## orthorhombic GeSi11 in Pmm2, No. 25
PBE0@PBE results
calculated minimum vertical band gap: 1.879 eV

## cubic Li6NBr3 in Fm-3m, No. 225, under 16 GPa
SevenNet-0 (machine-learned potential) results
wavenumber of the lowest-lying optical phonon at the Brillouin zone centre (negative if imaginary): -235.1 cm^-1

## tetragonal Ba2Pd4PAs3 in P4mm, No. 99
DFT-PBE results
average volume per atom: 22.4 Å^3/atom

## orthorhombic InBAsSb in Pmm2, No. 25
DFT-r2SCAN results
unit cell dimension a: 3.492 Å
lattice constant b: 4.089 Å
c lattice constant: 6.393 Å
mass per unit volume: 5.862 g/cm³
average nearest-neighbour interatomic distance: 2.301 Å
shortest bond length from In to its first coordination sphere: 2.645 Å

## Bi2Se2Te, sheet, +0.75% biaxial strain in its plane
PBE+D3(BJ) results
E(ε) − E(0): 0.867 meV atom⁻¹
average in-plane stress (tensile positive): 0.592 N/m

## 413 MAX phase Ti4AlN3, +2% isotropic strain within the (0001) plane
DFT-PBEsol results
E(ε) − E(0): 12.58 meV atom⁻¹
⟨σ∥⟩ (tension positive): 8.812 GPa

## hexagonal MoSeTe in P-6m2, No. 187
HSE06@PBE results
calculated minimum vertical band gap: 1.024 eV

## monoclinic Sr3Ge2As4 in P21/c, No. 14, +1% isotropic strain within the (001) plane
PET-MAD-S 1.6 (machine-learned potential) results
average volume per atom: 27.9 Å^3/atom
lab value: unstrained Sr3Ge2As4 (P21/c): volume 27.21 Å³/atom (diffraction)

## orthorhombic AgCuAl in Imm2, No. 44, under 6 GPa
PBEsol+D3(BJ)+SOC results
density of electronic states g(E) within roughly 0.2 eV on either side of the Fermi level: 0.218 states/eV per atom
average vF: 10.99 10⁵ m/s

## monoclinic Na6ZnSn2 in C2/m, No. 12
revTPSS results
density of electronic states g(E) within roughly 0.2 eV on either side of the Fermi level: 0.104 states/eV per atom

## tetragonal GeSiO4 in I-4, No. 82, -1% uniaxial deformation along [100]
rigid-ion Morse (force field) results
average volume per atom: 18.8 Å^3/atom

## anti-NiAs-type niobium nitride, (0001) plane strained biaxially by +3%, remaining dimensions unchanged
DFT-r2SCAN results
remark: without LO-TO splitting
highest-frequency Γ mode without LO–TO splitting: 615 cm^-1

## rhombohedral In2GaAlS6 in R3, No. 146
DFT-r2SCAN results
CBM effective mass: 0.12 m₀

## B2 nickel monoaluminide in Pm-3m, No. 221
DFT-r2SCAN results
density of electronic states g(E) within roughly 0.2 eV on either side of the Fermi level: 0.400 states/eV per atom
average vF: 7.550 10⁵ m/s
modulus of rigidity (Hill average): 83.82 GPa
Young's modulus (Voigt–Reuss–Hill average): 217.0 GPa
elastic stiffness constant C11: 230.2 GPa
elastic stiffness constant C12: 148.8 GPa
lab value: shear modulus 71.5 GPa (polycrystal, 295 K), Young's modulus 184 GPa (single crystal, aggregate average of measured single-crystal constants), C11 212 GPa, C12 143.2 GPa (B2)

## tetragonal HfZrTa2S8 in P422, No. 89
DFT-PBEsol results
average volume per atom: 19.1 Å^3/atom

## cubic Ca2FeTeO6 in Fm-3m, No. 225
DFT-PBEsol results
mass per unit volume: 4.859 g/cm³
average nearest-neighbour interatomic distance: 2.135 Å
unit cell dimension a: 7.892 Å
average nearest-neighbor distance at the 12-coordinate Ca site: 2.790 Å